DFT results

[r2SCAN] Ba2EuTaO6 (R-3): computed least direct gap = 0.84 eV
[HSE06] CuCd(OH)4 (Pm): computed least direct gap = 3.61 eV
[HSE06] HgAuI3 (Cc): computed least direct gap = 2.53 eV
[HSEsol] Cs2ZnBrCl3 (P2_12_12_1): computed least direct gap = 5.73 eV, density = 3.51 g/cm³, energy above competing phases = 6 meV/atom
[r2SCAN+U] CrP2O6 (C2/c): computed least direct gap = 2.28 eV
[HSE06] RbAuBr3Cl (C2): computed least direct gap = 2.50 eV
[r2SCAN] Na2GaBO4 (Pc): computed least direct gap = 4.63 eV
[HSE06] TlAgCdSe2 (P2/m): computed least direct gap = 0.94 eV
[HSE06] TlCu3S2 (C2/m): computed least direct gap = 1.32 eV
[HSEsol] Na3As (Fm-3m): computed least direct gap = 0.89 eV, density = 2.73 g/cm³, energy above competing phases = 41 meV/atom; vs expt.: Na3As (P63/mmc): density = 2.37 g/cm³ (X-ray density)
[r2SCAN] Na3HgF5 (Cmmm): computed least direct gap = 2.30 eV
[r2SCAN+D4] LiLa2BiI6 (Cm): computed least direct gap = 0.89 eV
[HSE06] NbI3Br (P2_1/c): computed least direct gap = 1.42 eV
[HSE06] RbInS2 (I4/mcm): computed least direct gap = 3.28 eV
[HSE06] BaSeS (Cc): computed least direct gap = 2.21 eV
[HSE06] ZnIn2Se4 (P-42m): computed least direct gap = 1.86 eV; vs expt.: ZnIn2Se4 (alloy, I-42m): smallest direct gap = 1.82 eV